spinel magnesium indium oxide; PBEsol; B0: 142 GPa
CsCrCl3 (C2/m); SevenNet-l3i5 (machine-learned potential) (remark: not the ground state); atomic volume: 30.2 Å3/atom; vs experiment: CsCrCl3 (P63mc): volume 28.38 Å³/atom (diffraction)
AlN (F-43m), (110) surface, 6.2 Å film; PBE0@PBE; theoretical energy gap: 4.43 eV; vs experiment: bulk AlN (zincblende, F-43m): band gap 5.4 eV (298 K)
paraelectric antimony sulfoiodide, neutral Sb_S defect, 24-atom cell; r2SCAN+D3(BJ); mean radial shift ⟨Δr⟩ of the defect's first neighbours (negative if inward): 0.081 Å; largest displacement of a host atom: 0.224 Å
Ba6GeO10Si (I-42m); rigid-ion Morse (force field); ΘD (elastic): 316.8 K
BiSb3Te6, As_Te defect (site 1 of 6) in a sheet, 1 in 12; PBEsol; electron work function: 5.04 eV
Ti2N2ClBr, neutral Br-on-Cl antisite in a sheet, 24-atom cell; HSE06; theoretical widest DOS gap near the Fermi level EF: 1.612 eV; theoretical ε(lowest unoccupied) − ε(highest occupied): 1.612 eV
NiRu (P4/mmm); r2SCAN; DOS within ~0.4 eV of EF: 1.250 states/eV per atom
yttrium oxide(0001) slab (R-3c), 10.1 Å film; PBE; average distance from each atom to its closest neighbor: 2.174 Å; film thickness measured between the outermost atomic centers: 8.703 Å; shortest interatomic distance d_min: 2.069 Å
LiZn (Pm-3m); PBE+D3; theoretical energy gap: 0.00 eV
As2In5P3 (Imm2); PET-OMat-S (machine-learned potential) (remark: without LO-TO splitting); highest optical phonon frequency at Γ: 313 cm⁻¹
YNbO4 (P2/c), Ca substituting for Y, 1 in 4; PBE (remark: doubtful: it includes the strain energy of another functional's geometry); energy of substitution: 3.98 eV